{"formula": "K3VO4", "sg": "I-42m", "case": "+2% biaxial strain in the (001) plane", "xc": "r²SCAN", "static dielectric constant": 7.2}
{"formula": "rhombohedral Ir₄P₄TeS₃", "sg": "R3, No. 146", "xc": "r2SCAN+D3(BJ)-ATM", "static dielectric constant": 17.1}
{"formula": "rhombohedral TiLa₂MgO₆", "sg": "R-3, No. 148", "xc": "PBEsol", "static dielectric constant": 55.5, "experiment": "TiLa2MgO6 (P21/c): static permittivity 27.6 (powder, microwave resonator)"}
{"formula": "orthorhombic ordered In₀.₂₅Al₀.₇₅Sb", "sg": "Pmm2, No. 25", "xc": "r²SCAN", "static dielectric constant": 12.6}
{"formula": "rhombohedral PbAg₂SrCl₆", "sg": "R-3, No. 148", "xc": "r²SCAN", "static dielectric constant": 11.4}
{"formula": "tetragonal AlGa₂In₂P₅", "sg": "I-4m2, No. 119", "xc": "PBEsol", "static dielectric constant": 12.8}
{"formula": "beta-BeO", "case": "(110) in-plane biaxial strain of +4.5%", "xc": "PBEsol", "static dielectric constant": 7.8, "experiment": "unstrained BeO (P63mc): static permittivity 7.35 (293 K, dielectric measurement at 2 MHz)"}
{"formula": "ScIn3S6", "sg": "R3", "xc": "r²SCAN", "static dielectric constant": 19.8}